copper monofluorophosphate (CuPO₃F) (P1̄, no. 2) was studied in r²SCAN+U, where its bulk modulus equals 36 GPa.

O4 Sn2 Ti1 (P4₂/mbc, no. 135) was studied in r²SCANh, where its calculated Eg^dir equals 1.91 eV and its ρ equals 5.42 g/cm³. Experiment gives it an optical gap of 1.5 eV (roughly, the onset of the photovoltage, at an unstated temperature, by surface photovoltage spectroscopy, on a powder).

Co3 In2 O8 (C2/m, no. 12) was studied in r²SCAN, where its bulk modulus equals 203 GPa.

Nb1 Sn1 Ti2 (Cmcm, no. 63) was studied in r²SCAN, where its ωp,mid/ωp,max (principal values) equals 0.99, its flat-surface solar absorptance equals 44 %, its visible light transmittance of a film 10 nm thick equals 21 %, its plasmonic FOM (−Re ε/Im ε) at 633 nm equals 0.00, its reflectivity at 633 nm equals 53 % and its reflectance contrast between polarisations at 633 nm equals 5 points.

Ca1 H1 Na1 O4 Si1 (P2₁, no. 4) was studied in r²SCANh, where its magnetic moment per atom equals 0.0 μ_B/atom.

Within HSE, AgHg2InSe4 (I-42m) (temperature: 300) is found to have a Γ_4ph/Γ_total of heat-carrying modes (300 K, BTE, HSE06) of 40.3 % and a κ-weighted median phonon MFP (HSE06, BTE, 300 K) of 35.3 nm.

Within r²SCAN, Zn2InPN4 (Pmn21) is found to have a maximum electromechanical coupling coefficient k_t² of 2.4 %, a maximum longitudinal piezoelectric coefficient d33 of 3.9 pC/N, a maximum longitudinal piezoelectric stress coefficient of 0.93 C/m², a max. clamped-film piezoelectric constant e31,f of 0.89 C/m², a highest longitudinal piezoelectric g constant of 36.6 mV m/N and a maximum energy harvesting figure of merit e31,f²/ε of 7.8 GPa.

Within r²SCAN, Fe5 Ni1 (001) (Cmmm, no. 65) is found to have a surface energy γ of 2.4 J/m2.